- ordered MgS0.5Se0.25Te0.25 (P3m1), biaxially strained by -3% in the (0001) plane: PBE E_strained − E_unstrained 13.13 meV atom⁻¹, average in-plane stress (σ_xx + σ_yy)/2 (tensile > 0) -2.715 GPa
- Al3Rh (Pm-3m): PBEsol softest optical mode frequency at q = 0 (negative if unstable) 138.0 cm-1
- ordered ScIn0.5Ga0.5S3 (P-3m1): PW91 (remark: doubtful: it includes the strain energy of another functional's geometry) formation energy from the elements -1.1 eV atom⁻¹
- rock-salt VN (Fm-3m): PBE a 4.118 Å, mass per unit volume 6.178 g/cm^3, mean nearest-neighbour (NN) spacing 2.059 Å, minimum pair distance r_min around V sites 2.059 Å [expt.: a = 4.14 Å (cF8), density = 6080 kg/m³ (cubic)]
- CdI2-type magnesium iodide (P-3m1), biaxially strained by -2% in the (0001) plane: PBE+D3(BJ) strain perpendicular to the (0001) plane 1.111 %
- CdZnS2 (P3m1), +1.5% uniaxial strain along [1-100], other dimensions held: PBE electron effective mass 0.14 m_0
- HgCd2BeSe4 (Pmm2): WC cell volume per atom 25 Å³/atom
- GeSb2S2Te2 (R3m), biaxially strained by +1% in the (0001) plane: LDA cell volume per atom 26 Å³/atom
- Sn2VMoSe8 (P2/m): r2SCAN calculated electronic band gap 0.0 eV
- delafossite CuInO2 (R-3m): PBE+D3(BJ) cell volume per atom 14 Å³/atom [expt.: volume = 13.60 Å³/atom (diffraction)]
- NbTi (Pmm2): BLYP formation energy from the elements 0.1 eV atom⁻¹
- cadmium(II) oxide (CdO) (F-43m): PBE (remark: without LO-TO splitting) ω_max(Γ) 312 cm-1 [expt.: CdO (rocksalt, Fm-3m): highest zone-centre phonon = 262 cm⁻¹ (infrared measurements)]
- Al2YSc3O9 (P3m1): MACE-MPA-0 (machine-learned potential) cell volume per atom 11 Å³/atom
- zinc-blende Si0.5Ge0.5: r2SCAN longitudinal wave velocity of the polycrystalline aggregate 6.604 km s⁻¹, polycrystalline shear wave velocity 4.022 km s⁻¹, θ_D from elastic constants 476.3 K
- PtW2Si3 (Cm), lattice parameters set to W2GeSi3 values: r2SCAN near-Fermi-level density of states (DOS, window half-width ≈ 0.2 eV) 0.427 states/eV per atom
- ordered Hf0.8Ti0.2N (I4/mmm): r2SCAN a 3.156 Å, cell length c 22.45 Å, mass per unit volume 12.36 g/cm^3, mean nearest-neighbour (NN) spacing 2.202 Å, shortest N–X distance (X in the first shell) 2.142 Å, longest N bond length in the first coordination shell 2.296 Å
- ScYN2 (Fd-3m): SCAN (remark: doubtful: it includes the strain energy of another functional's geometry) relative energy E_rel (reference: P4/mmm ordering) -36.73 meV atom⁻¹
- AuPSn2O6 (Pmm2): PBE cell volume per atom 13 Å³/atom
- Nb2TaAsO10 (Pm), under 12 GPa: HSE06@PBE calculated E_g (direct) 2.664 eV
- MoTe2, sheet, +1.5% biaxial strain in its plane: BLYP calculated electronic band gap 0.0 eV
- Ru2Ir (I4/mcm): PBE mass per unit volume 14.35 g/cm^3, mean nearest-neighbour (NN) spacing 2.384 Å, a 5.961 Å, cell length c 5.139 Å, average Ru-site bond length (5 nearest neighbors) 2.577 Å
- CuY (Pm-3m): PBEsol cell volume per atom 20 Å³/atom
- γ-silicon nitride, under 1.5 GPa: PBEsol a 7.734 Å, mass per unit volume 4.028 g/cm^3, mean nearest-neighbour (NN) spacing 1.804 Å, shortest N–X distance (X in the first shell) 1.774 Å, longest N bond length in the first coordination shell 1.878 Å, volume strain ε_V -0.481 % [expt.: Si3N4 (spinel-type high-pressure modification, Fd-3m): a = 7.738 Å; Si3N4 (γ (cubic spinel), Fd-3m) at ambient pressure: density = 4.012 g/cm³ (polycrystal)]
- AlBN2 (P3m1), biaxially strained by -1.6% in the (0001) plane: SCAN cell volume per atom 8 Å³/atom